First-principles data

Calculations on KSrTiNbO6 [Pmn21] with r2SCAN yield a D_calc of 4.84 g/cm³ and an atomization energy per atom of 6.19 eV/atom.

With r2SCAN+rVV10, we obtain for ilmenite-type CaSnO3 a formation energy of -2.56 eV/atom.

Calculations on LiClO4 [F-43m] with PBE yield a volume per atom of 16.6 Å^3/atom. Measurements on LiClO4 (Pnma) find a volume of 11.91 Å³/atom (173 K, diffraction).

With r2SCAN+D4, we obtain for YCI [C2/m] a formation energy of -1.06 eV/atom.

With r2SCAN+U, we obtain for Cs3NiO2(O2)2 [P1] an energy gain of the FM state over the most stable alternative spin configuration of 2 meV per magnetic atom.

Calculations on TlTaCl6 [P-31c] with PBE yield a volume per atom of 38.9 Å^3/atom.

Calculations on Pb2PtI6 [P-1] with r2SCAN+rVV10 yield a magnetization M of 0.00 μB/atom.

Calculations on zinc-blende CoO [F-43m] (gap: HSE06, wavelength: 589, thickness: 500) with r2SCAN+U with independent particles and HSE06's gap yield an electronic contribution to the relative permittivity at the independent-particle level of 4.26. Measurements on CoO (Fm-3m) find an electronic permittivity of 5.3 (295 K).